Calculated properties

Experiment gives Cs2TiCl6 (Fm-3m) an optical gap of 2.54 eV (film, optical absorption onset). Within PW91, Cs2TiCl6 (space group Fm-3m, cubic) (under 6 GPa pressure) is found to have a calculated bandgap of 2.13 eV.
Within PBEsol, Cd2SSe (space group R3m, rhombohedral) is found to have a calculated bandgap of 0.60 eV.
Within PBEsol, BaSrFeBiO6 (space group F-43m, cubic) ([110] axis strained uniaxially by +1%) (remark: not the ground state) is found to have a calculated bandgap of 0.00 eV.
Sc4InB2N7 (space group Cm) (+1% biaxial strain in the (001) plane, other dimensions held) was studied in PBE, where its calculated bandgap equals 0.94 eV.
Within HSE06, a sheet of PbO is found to have a calculated bandgap of 3.40 eV.
Ga2AlAs3 (space group Cm, monoclinic) was studied in PBE0@PBE, where its calculated bandgap equals 1.98 eV.
BaCaTi2O6 (space group P4/mmm, tetragonal) was studied in PBEsol, where its calculated bandgap equals 1.85 eV.
Experimentally, unstrained LiInO2 (tetragonal, I41/amd) has a band gap of 4.0 eV (powder, UV-vis diffuse reflectance). LiInO2 (space group P3m1) (on the lattice of LiGaO2) was studied in PBE, where its calculated bandgap equals 0.45 eV.
Within GLLB-SC, Cu3TaSe3S (space group R3m, rhombohedral) (+1% isotropic strain within the (11-20) plane) is found to have a calculated bandgap of 2.60 eV.
Within HSE06@PBE, NaLuS2 (space group R-3m, rhombohedral) is found to have a calculated bandgap of 3.41 eV.
Cd2ZnTe3 (space group I-4m2, tetragonal) was studied in r2SCAN, where its calculated bandgap equals 1.29 eV.
Within PBE, SrHfMo2P6 (space group Pma2) (+0.5% biaxial strain in the (001) plane) is found to have a calculated bandgap of 0.00 eV.
CsRbAg2F6 (space group P4/mmm, tetragonal) (67% unlike-species pairs, P4/mmm ordering) was studied in LDA, where its calculated bandgap equals 0.00 eV.
Within HSE06, Si2N2O (space group Cmc21) (-1% biaxial strain in the (010) plane) is found to have a calculated bandgap of 6.76 eV.
Within r2SCAN, CaCdZn10 (space group P6/mmm, hexagonal) is found to have a calculated bandgap of 0.00 eV.
In the lab, unstrained La2O3 (P-3m1) shows a band gap of 6.0 eV (indirect, approximate). Within r2SCAN, hexagonal La2O3 (space group P-3m1, trigonal) (-1.5% isotropic strain within the (0001) plane) is found to have a calculated bandgap of 4.39 eV.
Within PBEsol, BaPbZnO3 (space group Imm2, orthorhombic) (under 2.5 GPa pressure) is found to have a calculated bandgap of 1.45 eV.
YSc2InN4 (space group I4/mmm, tetragonal) was studied in HSE03, where its calculated bandgap equals 1.39 eV.
Gd2RuMnO6 (space group Fm-3m, cubic) was studied in PBE+U, where its calculated bandgap equals 0.00 eV.
Within HSE06@PBE, ZrSiC2 (space group P3m1, trigonal) is found to have a calculated bandgap of 1.49 eV.
As measured, AlP (cubic, F-43m) has a band gap of 2.42 eV. wurtzite AlP (space group P63mc, hexagonal) was studied in PBE0, where its calculated bandgap equals 3.45 eV.
InGaS2 (space group P-6m2, hexagonal) was studied in HSE06, where its calculated bandgap equals 1.95 eV.
RbTl2Bi (space group Fm-3m, cubic) (-0.8% isotropic strain within the (001) plane) was studied in PW91, where its calculated bandgap equals 0.00 eV.
TaNbO5 (space group I4mm, tetragonal) was studied in HSE06@PBE, where its calculated bandgap equals 3.17 eV.